* rhombohedral Sn₂PbSi (tin lead silicide) (R3m), uniaxially strained by +1% along [0001]: DFT (PBEsol) electronic DOS in a window of about ±0.2 eV centered on the Fermi energy 0.129 states/eV per atom, elastic strain energy 0.702 meV per atom, longitudinal stress in uniaxial tension (+) or compression (−) 0.717 GPa
* rhombohedral In₂NBr (R3m), under 1 GPa pressure: MACE-MPA-0 (machine-learned potential) volume per atom 24.5 A^3/atom
* hexagonal LiO: DFT (PBE) (remark: doubtful) directionally averaged hole effective mass (harmonic mean) 2.711 m_e
* CuTaS3 (Pnma), +2.4% biaxial strain in the (001) plane: PW91 directionally averaged hole effective mass (harmonic mean) 1.109 m_e
* B2 CsCl, +1.5% biaxial strain parallel to (001): DFT (PBE) (remark: without LO-TO splitting) ω_max(Γ) 69 cm^-1 [measured: CsCl (Pm-3m): highest zone-centre phonon = 101 cm⁻¹ (film, far-infrared transmission)]
* hexagonal InC (indium carbide) (P6₃/mmc): DFT (PBEsol) (remark: without LO-TO splitting) ω_max(Γ) 479 cm^-1
* cubic PbZrO₃ (Pm-3m), relaxed from Pm-3m: DFT (PBE) volume per atom 14.6 A^3/atom [measured: PbZrO3 (Pbam): volume = 14.25 Å³/atom (300 K, diffraction)]
* monoclinic RuCoNi₂Si₈ (ruthenium cobalt nickel silicide) (P2/m), -1.2% biaxial strain parallel to (001): DFT (PBE) volume per atom 13.5 A^3/atom
* BiSbSe2Te (R3m): DFT (PBE) directionally averaged hole effective mass (harmonic mean) 0.125 m_e
* CoCuIr4O8 (F-43m): r2SCAN meta-GGA net spin moment 0.28 μB/atom
* tetragonal Ga₃As₂Bi (I-4m2): DFT-LDA enthalpy of formation -0.15 eV atom⁻¹
* monoclinic HfMoS₄ (hafnium molybdenum sulfide) (Pm), keeping the WMoS₄ lattice: DFT-LDA electronic DOS in a window of about ±0.2 eV centered on the Fermi energy 0.508 states/eV per atom
* cubic Pd (Fm-3m): DFT (PBE) volume per atom 15.3 A^3/atom [measured: volume = 14.71 Å³/atom (diffraction)]
* γ-Li₃AsO₄: DFT (PBE) volume per atom 11.1 A^3/atom
* Mg3In2O5F2 (I4/mmm): SevenNet-l3i5 (machine-learned potential) (remark: without LO-TO splitting) ω_max(Γ) 700 cm^-1
* rhombohedral LiNbS₃ (lithium niobium sulfide) (R-3c), under 16 GPa pressure: DFT (PBE) volume per atom 16.9 A^3/atom
* EuTiSi2O7 (Cmcm): PBE+U lattice constant a 5.416 angstrom, lattice constant b 14.70 angstrom, c 7.151 angstrom
* tetragonal Cd₂YCP (P4mm), keeping the Mg₂YCP lattice: r2SCAN+rVV10 electronic DOS in a window of about ±0.2 eV centered on the Fermi energy 0.150 states/eV per atom
* tetragonal RbCdSb (rubidium cadmium antimonide) (P4/nmm), +2.4% equibiaxial strain in (001), other strain components zero: r2SCAN meta-GGA mean in-plane stress (negative in compression) 1.240 GPa
* monoclinic AuSbS₂ (C2/m): DFT (PBE) density of states at the Fermi energy 0.225 states/eV per atom, mean carrier speed at the Fermi energy 7.730 10⁵ m/s
* trigonal Ga₃PAs₂ (P3m1), uniaxially strained by -1% along [1-100]: optB88-vdW CBM effective mass 0.08 m_e
* orthorhombic Pb₂SnTe₄ (lead tin telluride) (Ama2): MACE-MPA-0 (machine-learned potential) wavenumber of the lowest-lying optical phonon at the Brillouin zone centre (negative if imaginary) 14.92 cm^-1
* hexagonal AlMoN₂ (aluminum molybdenum nitride) (P6₃/mmc): DFT (PBE) crystallographic density Dx 6.588 g/cc, mean nearest-neighbour distance 2.103 angstrom, lattice constant a 2.827 angstrom, c 10.99 angstrom, mean Al-site bond distance (CN = 6) 2.072 angstrom
* tetragonal Ti-Co-Al compound TiCo₂Al (P4/mmm): SevenNet-0 (machine-learned potential) volume per atom 12.4 A^3/atom
* monoclinic ZrGe₂SiO₈ (C2): DFT (PBEsol) (remark: doubtful) directionally averaged hole effective mass (harmonic mean) 3.917 m_e
* VSeTe, isolated sheet: DFT-LDA net spin moment 0.15 μB/atom
* trigonal ZrTiMoN₃ (zirconium titanium molybdenum nitride) (P3m1): DFT (PBEsol) electronic DOS in a window of about ±0.2 eV centered on the Fermi energy 0.485 states/eV per atom
* tetragonal Cd₆ZnS₇ (cadmium zinc sulfide) (I-4m2), -2% biaxial strain parallel to (110): DFT-LDA volume per atom 22.9 A^3/atom
* Cs3ScCl6 (Fm-3m), on the lattice of Rb3ScCl6: B3LYP computed VBM–CBM gap 6.11 eV
* trigonal Ni-Cu-Al compound NiCuAl (P3m1): DFT (PBEsol) electronic DOS in a window of about ±0.2 eV centered on the Fermi energy 0.456 states/eV per atom
* MgAl3 (Cmmm), +3% biaxial strain in the (001) plane, other dimensions held: PBE+D4 electronic DOS in a window of about ±0.2 eV centered on the Fermi energy 0.390 states/eV per atom, mean in-plane stress (negative in compression) 4.154 GPa
* hexagonal ZrNbN₂ (zirconium niobium nitride) (P-6m2): DFT (PBEsol) crystallographic density Dx 6.771 g/cc, mean nearest-neighbour distance 2.127 angstrom, lattice constant a 3.683 angstrom, c 4.428 angstrom, mean Nb-site bond distance (CN = 5) 2.162 angstrom